DFT results

trigonal KAlMo$_{2}$O$_{8}$ (#164) / r2SCAN / calculated Kane energy of the transition across the least direct gap: 0.00 eV
monoclinic KCO$_{2}$N$_{5}$ (#14) / r2SCAN / highest vibration at Γ, without the longitudinal shift: 1558 cm⁻¹ / scattering efficiency of the strongest Raman line between 120 and 400 cm⁻¹: 71.3 10⁻⁹ per cm and steradian / share of the strongest Raman line between 120 and 400 cm⁻¹ in the spectrum's area: 8 % / scattering efficiency of all the Raman lines between 120 and 400 cm⁻¹, longitudinal ones aside: 286.3 10⁻⁹ per cm and steradian
orthorhombic HfSnO$_{4}$ (#65) / r2SCAN+U / shear modulus: 104 GPa / Young's modulus: 268 GPa
orthorhombic AlNbO$_{4}$ (#65) / G0W0@r2SCAN / electrons' onset of fast impact ionisation by G0W0: 8.85 eV / calculated band gap by G0W0, as the ionisation rates use it: 3.44 eV / holes' onset of fast impact ionisation by G0W0: 6.5 eV / lifetime of electrons 15 eV above the conduction bottom by G0W0: 2.14 fs
orthorhombic Ag$_{3}$PS$_{4}$ (#31) / HSE06 / calculated band gap: 2.24 eV; vs measured: band gap = 2.43 eV (powder, diffuse reflectance)
rhombohedral Mn$_{12}$Ge$_{5}$ (#155) / r2SCAN, with independent particles / film's extinction coefficient k at 248 nm: 2.17 / film's refractive index n at 248 nm: 2.14
cubic Ti$_{3}$InB(111) surface (#221) / r2SCAN / work function: 4.67 eV
orthorhombic MgFeGaO$_{4}$ (#74) / HSE06, on the structure from r2SCAN, of the electrons alone, at long wavelengths / birefringence: 0.094 / refractive index: 1.949